Computed values

We ran HSE06 on CsLiI2 (space group P4/nmm) (+3% uniaxial strain along [001]) and found that its theoretical smallest direct gap is 4.937 eV.
When MgTiN2 (space group R-3m) is calculated with WC, the theoretical smallest direct gap is 1.410 eV.
We ran GW (G₀W₀@HSE06) on BaSrSn2Se4 (space group P2/m) and found that its theoretical smallest direct gap is 1.828 eV.
We ran M05-2X on Al4NAs2Sb (space group I-4) (in the unit cell of Ga4NAs2Sb) and found that its theoretical smallest direct gap is 2.976 eV.
We ran PBE0+SOC on InCdGaF6 (space group P312) and found that its theoretical smallest direct gap is 4.693 eV.
We ran r²SCANh on CsRb2TaSe4 (space group I-42m) (on the lattice of CsRb2TaPo4) and found that its theoretical smallest direct gap is 3.050 eV.
We ran HSE06 on NaBaHgAs (space group F-43m) and found that its theoretical smallest direct gap is 1.332 eV.
When SrSnF6 (space group Fm-3m) is calculated with r2SCAN, the theoretical smallest direct gap is 6.702 eV.
We ran BEEF-vdW on Pb2CdSnS4 (space group R-3m) (in the unit cell of Pb2CdSnSe4) and found that its theoretical smallest direct gap is 0.784 eV.
We ran B1WC on InAuI2 (space group C2/m) (-0.5% axial strain in the [100] direction) and found that its theoretical smallest direct gap is 1.855 eV.
When lithium niobate-type magnesium titanate (-1.5% axial strain in the [0001] direction) is calculated with DD-r²SCANH, the theoretical smallest direct gap is 5.773 eV. In experiments on unstrained MgTiO3 (R-3), the band gap is 3.7 eV (298 K).
We ran HSE06 on SnSi3Ge6 (space group Cm) (at 2 GPa) and found that its theoretical smallest direct gap is 1.133 eV.
When Ga2AsSb (space group P3m1) (+1.2% uniaxial strain along [11-20]) is calculated with HISS, the theoretical smallest direct gap is 0.459 eV, the energy relative to the unstrained cell is 1.491 meV/atom and the uniaxial stress, positive in tension is 1.453 GPa. In the lab, unstrained GaAs0.5Sb0.5 (alloy, F-43m) shows a band gap of 0.81 eV.
When LuTlTe2 (space group R-3m) is calculated with SCAN, the theoretical smallest direct gap is 1.625 eV.
We ran HSEsol on AlB4N5 (space group Imm2) (+2% equibiaxial strain in (001), other strain components zero) and found that its theoretical smallest direct gap is 4.547 eV.
We ran HSE06 on ordered In0.5Ga0.5N (space group P3m1) (1.5 GPa) and found that its theoretical smallest direct gap is 1.510 eV. As measured, In0.5Ga0.5N (alloy, wurtzite, P63mc) has a band gap of 1.75 eV (film, 295 K, optical absorption).
When Be2Zn2TeSe3 (space group Pm) (-1% isotropic strain within the (100) plane) is calculated with HSE12, the theoretical smallest direct gap is 2.646 eV, the energy relative to the unstrained cell is 1.989 meV/atom and the mean in-plane stress, positive in tension is -1.524 GPa.
We ran r2SCAN on Cs2ScGaTe4 (space group C2) and found that its theoretical smallest direct gap is 2.226 eV.
We ran HSE12s on LiYPdGe (space group F-43m) (in the unit cell of LiYPdSn) and found that its theoretical smallest direct gap is 0.756 eV.
When Y5GaN6 (space group P2/m) is calculated with HSE12, the theoretical smallest direct gap is 1.776 eV.
When BaHfP2O8 (space group C2/m) (-0.75% axial strain in the [001] direction) is calculated with HSE06, the theoretical smallest direct gap is 6.915 eV.
We ran HSEsol on PbHgSSe (space group P3m1) and found that its theoretical smallest direct gap is 1.505 eV.
When Cs3TaO2S2 (space group Imm2) (0.5 GPa) is calculated with DSH, the theoretical smallest direct gap is 5.685 eV.
When Ag2Zn2AlGaSe6 (space group P1) is calculated with r²SCAN50, the theoretical smallest direct gap is 4.060 eV.